Computed values

K3AgSn3Se8 (space group P4/nbm) by r²SCAN+rVV10 shifted to the HSE06 gap → refractive index n (λ → ∞) 2.50, high-frequency dielectric constant ε∞ 6.24, RI at 589 nm 2.87, long-wavelength birefringence 0.313, birefringence at 589 nm 0.485, direct absorption edge (α = 1 μm⁻¹) 2.30 eV
AgFePt2 (space group R-3m, #166) by DFT (r2SCAN) → bare intraband plasma frequency ħω_p 6.95 eV, smallest eigenvalue of the unscreened plasma frequency tensor 5.42 eV, lowest volume plasmon energy Ep 23.53 eV, Q_LSP (−ε′/ε″) at 633 nm 0.65, solar absorptance αs (opaque) 31 %, daylight transmittance of a 10 nm film 28 %
InPt3 (space group P63/mmc, #194) by DFT (r2SCAN) → mean Bader atomic volume of platinum 17.4 Å3, mean Bader atomic volume of indium 13.0 Å3
tulameenite (CuFePt2) by DFT (r2SCAN) → Fermi-level density of states 0.52 per eV per atom
ScAg2 (space group I4/mmm) by DFT (r2SCAN) → ⟨q_Bader⟩(Sc) 1.59 e, ⟨q_Bader⟩(Ag) -0.79 e
Cs4HoY3Se8 (space group R-3m) by r²SCAN+rVV10 → electron band mass 0.48 m_e
PaPt3 (space group P63/mmc) by DFT (r2SCAN) → closest Pt–Pt contact distance 2.83 Å, Pa–Pt nearest-neighbor distance 2.86 Å
Ag3Mg9Sr (space group C2/m, #12) by DFT (r2SCAN) → V/N 22 Å3/atom
O6RhScSr3 (space group R-3c, #167) by DFT (r2SCAN) → EFG Vzz (Sr) 4.40 ×10²¹ V/m², asymmetry parameter of the electric field gradient at Sr 0.36, magnitude of CQ(Sr) 32.5 MHz, highest-frequency Sr NQR line 5.35 MHz, EFG Vzz (Sc) -5.36 ×10²¹ V/m², asymmetry parameter of the electric field gradient at Sc 0.00
CHfInZr2 (space group P4/mmm, #123) by DFT (r2SCAN) (remark: metallic, and in good metals electrons carry most of the heat) → bulk-to-shear modulus ratio 1.77, vl 5.40 km s⁻¹, transverse sound velocity 3.07 km s⁻¹, average acoustic velocity 3.41 km s⁻¹, Debye temperature θD 382 K, κ_min 0.91 W m-1 K-1
Al4La3Sn2 (space group P-62m, #189) by DFT (r2SCAN) → Re εr at 633 nm wavelength 2.2, imaginary part of the relative permittivity at 633 nm 30
AuBa (space group Fm-3m, #225) by DFT (r2SCAN) → V/N 37 Å3/atom; vs lab value: AuBa (Pnma): volume = 32.83 Å³/atom (diffraction)
CaO9P3 (space group C2221, #20) by hybrid DFT (HSE06) → calculated Eg^dir 0.89 eV
IrPS3Se (space group C2/m, #12) by r²SCAN+rVV10 → G-modulus 20.8 GPa, Young modulus 53.2 GPa, Poisson coefficient 0.28, ρ 5.30 g/cm^3, bulk modulus under hydrostatic loading 28.0 GPa, Ranganathan–Ostoja-Starzewski anisotropy index 12
KZr4S8 (space group R-3m) by r²SCAN+rVV10 → enthalpy of formation -1.8 eV per atom
La2H2TeSe (space group P-3m1) by r²SCAN shifted to the HSE06 gap → RI at 589 nm (polarization ⊥ c) 2.95, refractive index nc at 589 nm 3.00